HSE06 hybrid DFT predicts that MgO₄Zn₃ (space group Pmc2₁, no. 26) has a calculated lowest direct bandgap of 3.020 eV. Experimentally, Mg0.25Zn0.75O (alloy, wurtzite, P63mc) has a band gap of 3.8 eV (film, 300 K, optical absorption).
rev-vdW-DF2 gives BrNTi (space group R3̄m, no. 166) (biaxially strained by +0.75% in the (0001) plane) a calculated lowest direct bandgap of 1.179 eV.